crystal & symmetry & method & result & expt. \\
\hline
GeCSi6 & Pm & DFT (PBE) & density 2.933 g/cm3; average nearest-neighbor distance 2.161 angstrom; a-axis lattice constant 6.092 angstrom; unit cell dimension b 3.658 angstrom; c 6.433 angstrom; β (conventional cell) 90.46 degrees & - \\
SiTe₂ & I4̄2d, No. 122 & DFT (PBE) & density 4.458 g/cm3; average nearest-neighbor distance 2.545 angstrom; a-axis lattice constant 6.501 angstrom; c 9.986 angstrom; average distance between Te and its 2 nearest neighbours 2.545 angstrom & SiTe2 (phase not stated): density 4.39 g/cm³ \\
CdMg₂ZnTe₄ & Pm, No. 6 & DFT (PBEsol) & density 4.755 g/cm3; average nearest-neighbor distance 2.714 angstrom; a-axis lattice constant 7.364 angstrom; unit cell dimension b 4.482 angstrom; c 7.796 angstrom; β (conventional cell) 90.01 degrees & - \\
Nb₃V & Fm3̄m, No. 225 & DFT (PBE) & density 8.048 g/cm3; average nearest-neighbor distance 2.806 angstrom; a-axis lattice constant 6.480 angstrom; average distance between V and its 8 nearest neighbours 2.806 angstrom; average distance between Nb and its 8 nearest neighbours 2.806 angstrom & - \\
AlIn₂N₃ & Cmc2₁, No. 36 & DFT (PBEsol) & density 6.100 g/cm3; average nearest-neighbor distance 1.981 angstrom; a-axis lattice constant 10.19 angstrom; unit cell dimension b 5.863 angstrom; c 5.445 angstrom; average distance between Al and its 4 nearest neighbours 1.899 angstrom & - \\
Ca₄As₂Se & P6̄m2, No. 187 & DFT (PBEsol) & density 3.060 g/cm3; average nearest-neighbor distance 2.870 angstrom; a-axis lattice constant 4.732 angstrom; c 10.89 angstrom; average distance between As and its 3 nearest neighbours 2.842 angstrom & - \\
PdSn₄ & Ccce, No. 68 & DFT (r2SCAN) & density 7.978 g/cm3; average nearest-neighbor distance 2.800 angstrom; a-axis lattice constant 6.483 angstrom; unit cell dimension b 11.67 angstrom; c 6.398 angstrom; average distance between Pd and its 8 nearest neighbours 2.808 angstrom & a = 6.442, b = 11.445, c = 6.389 Å (on the paper's own axes) \\
Lu2O3 & R-3c & DFT (PBEsol) & density 9.846 g/cm3; average nearest-neighbor distance 2.173 angstrom; a-axis lattice constant 5.613 angstrom; c 14.76 angstrom; average distance between Lu and its 6 nearest neighbours 2.232 angstrom & Lu2O3 (cubic, Ia-3): density 9.41 g/cm³ (298 K) \\
In3Al3P2Sb4 & Cm & DFT (PBE) & density 4.547 g/cm3; average nearest-neighbor distance 2.610 angstrom; a-axis lattice constant 19.05 angstrom; unit cell dimension b 4.372 angstrom; c 8.810 angstrom; β (conventional cell) 104.0 degrees & - \\
L12 AgPt₃ & - & DFT (PBE) & density 18.03 g/cm3; average nearest-neighbor distance 2.826 angstrom; a-axis lattice constant 3.997 angstrom; average distance between Ag and its 12 nearest neighbours 2.826 angstrom; average distance between Pt and its 12 nearest neighbours 2.826 angstrom & a = 3.9 Å (AuCu3 I type (L1_2)) \\
CsNaF₃ & Pm3̄m, No. 221 & DFT (PBE) & density 3.690 g/cm3; average nearest-neighbor distance 2.477 angstrom; a-axis lattice constant 4.576 angstrom; average distance between Na and its 4 nearest neighbours 2.288 angstrom & - \\
HfZr₅C₂N₄ & Pm, No. 6 & DFT (r2SCAN) & density 8.031 g/cm3; average nearest-neighbor distance 2.292 angstrom; a-axis lattice constant 5.664 angstrom; unit cell dimension b 3.265 angstrom; c 7.990 angstrom; β (conventional cell) 90.01 degrees & - \\